Calculated properties

Task: estimate the SevenNet-l3i5 (machine-learned potential) result for orthorhombic SrSnO3 [Pnma].
Answer: volume 13.8 Å³ per atom
In the lab, it shows a volume of 13.13 Å³/atom (diffraction).

Task: estimate the GGA-PBEsol result for orthorhombic ordered Ta₁.₅Nb₀.₅O₅ [Amm2].
Answer: volume 17.2 Å³ per atom

Task: estimate the PBE+U result for orthorhombic Ba₂Sm₂Fe₄O₁₁ [Cmmm].
Answer: volume 13.0 Å³ per atom
In the lab, Ba2Sm2Fe4O11 (Pmna) shows a volume of 12.64 Å³/atom (diffraction).

Task: estimate the BLYP result for trigonal Na₆S₅O [P31m] (under biaxial strain of -0.5% in the (0001) plane).
Answer: volume 23.2 Å³ per atom

Task: estimate the MACE-MPA-0 (machine-learned potential) result for tetragonal Ca₂RuSnO₆ [I4/m] (remark: not the ground state).
Answer: volume 12.5 Å³ per atom

Q: What does rev-vdW-DF2 give for monoclinic Zr₂Ti₂NbN₅ [C2/m]?
A: The volume is 10.9 Å³ per atom.

Q: What does GFN1-xTB (tight binding) give for indium mononitride?
A: The volume is 17.4 Å³ per atom.
In experiments on InN (P63mc), the volume is 15.39 Å³/atom (diffraction).

Task: estimate the GGA-PBE result for Cd3HgTe4 [Pm] (+3% uniaxial strain along [010]).
Answer: volume 36.5 Å³ per atom

Q: What does PET-MAD-S 1.6 (machine-learned potential) give for InAl3N3As [P3m1] (+3% biaxial strain in the (0001) plane)?
A: The volume is 14.7 Å³ per atom.

Q: What does GGA-PBEsol give for orthorhombic Gd₃La₃Ga₂O₁₀ [Fmm2]?
A: The volume is 14.6 Å³ per atom.

Task: estimate the PBE+D3 result for orthorhombic ordered Ga₀.₇₅Al₀.₂₅P [Amm2] (under 6 GPa).
Answer: volume 19.3 Å³ per atom

Q: What does SevenNet-l3i5 (machine-learned potential) give for tetragonal lutetium orthoniobate [P-4m2]?
A: The volume is 11.3 Å³ per atom.

Q: What does r²SCAN give for trigonal ordered Sn₀.₅Si₀.₅O₂ [P321]?
A: The volume is 19.4 Å³ per atom.

Task: estimate the GGA-PBEsol result for trigonal MgZn₂S₂Se [P3m1] (under 4 GPa).
Answer: volume 20.3 Å³ per atom

Task: estimate the DFT-LDA result for TiGe [P63/mmc].
Answer: volume 20.4 Å³ per atom

Task: estimate the GGA-PBE result for cadmium(II) telluride.
Answer: volume 35.9 Å³ per atom
In experiments on CdTe (F-43m), the volume is 34.01 Å³/atom (diffraction).